Calculated properties

RhPt in P4/mmm, neutral B interstitial, supercell size: 32 atoms, chemical potential limit: Rh-rich
functional: GGA-PBE
formation energy: -0.32 eV

C15 HfNi2 in Fd-3m, Co replacing Ni, 1 out of 16
functional: GGA-PBE
lattice parameter a: 6.916 angstrom
mean dopant-site bond length (CN = 6): 2.447 angstrom
change in average atomic volume: -0.221 %

Ge5Si2C in P3m1
functional: LAK
electronic density of states near the Fermi level (within about 0.4 eV): 0.064 states/eV per atom

nevskite (BiSe), neutral vacancy on the Se sublattice (site 1 of 3), 36-atom simulation cell
functional: r2SCAN+D3(BJ)
average outward breathing displacement of the defect's nearest neighbours: -0.222 angstrom
largest atomic shift in the host crystal: 0.224 angstrom

ordered Si0.5Sn0.5(100) slab in Pmma, 4.1 Å layer with hydrogen surface passivation
functional: HSE
calculated minimum direct band gap: 2.650 eV

ordered W0.5Mo0.5, (010)-oriented slab, film thickness ~9 Å, {110}-oriented with respect to the parent cubic axes, Ta in place of the outermost Mo
functional: DFT-LDA
work function: 5.03 eV

2H-SnS2 in P-3m1, isolated sheet, 1 monolayer
functional: optB88-vdW
EA: 5.78 eV
experimental value: SnS2 (P-3m1): electron affinity 4.2 eV

ordered Ba0.5Sr0.5TiO3 in Amm2, N replacing O (site 4 of 4), 8.33% N doping
functional: HSEsol
remark: doubtful
calculated maximum gap around the Fermi energy: 1.632 eV
experimental value: Ba0.5Sr0.5TiO3 (alloy, Pm-3m): band gap 3.46 eV (film, optical absorption edge)

CdHgTe2 in P3m1, neutral Te vacancy (next to 3 Cd and 1 Hg), 36-atom cell, from the pure elements
functional: MACE-MPA-0 (machine-learned potential)
formation energy: 1.61 eV

fluorite-type CoSi2 in Fm-3m, Zn replacing Co, 1 out of 8
functional: r²SCAN
lattice parameter a: 5.355 angstrom
mean dopant-site bond length (CN = 8): 2.446 angstrom
change in average atomic volume: 2.370 %

RuCuBC in Amm2
functional: GGA-PBEsol
atomic volume: 9.0 Å3/atom

ordered In0.75Ga0.25Te0.25Se0.75 in Cm
functional: optB88-vdW
remark: doubtful: it includes the strain energy of another functional's geometry
ΔH_f: -0.45 eV per atom

GeO2(001) slab in I41/amd, d_slab = 11.4 Å
functional: GGA-PBEsol
mean nearest-neighbour (NN) spacing: 1.885 angstrom
film thickness measured between the outermost atomic centers: 10.09 angstrom
minimum distance between any two atoms: 1.868 angstrom

SrCdF4(11-20) slab in R-3m, d_slab = 5.9 Å
functional: GGA-PBEsol
mean nearest-neighbour (NN) spacing: 2.306 angstrom
film thickness measured between the outermost atomic centers: 4.077 angstrom
minimum distance between any two atoms: 2.237 angstrom

CSn7 in P-43m
functional: DFT-LDA
electronic density of states near the Fermi level (within about 0.4 eV): 0.354 states/eV per atom

α-cristobalite SiO2 in P41212, neutral O self-interstitial, supercell size: 24 atoms, chemical potential limit: O-rich
functional: GGA-PBEsol
formation energy: 1.82 eV